Computed values

When VO2 (P21/c) is measured, the volume is 9.84 Å³/atom (diffraction). MACE-MPA-0 (machine-learned potential) gives VO2 in Pbca a mean atomic volume of 10.8 Å³ per atom.
r²SCAN gives Ba₄CuPt₇ in P2/m (long dopant–dopant distance) a minimum Cu–Cu separation of 5.621 Å.
optPBE-vdW gives a (110)-oriented surface of Ba₃Ga₂ in C2/c (18.4 Å thick) a mean density of states in a window of roughly ±0.2 eV centred on E_F of 0.809 states/eV per atom.
HSE06 gives the (010) surface of La6Ag5Al in Cmmm (8.0 Å film) a work function φ of 2.98 eV.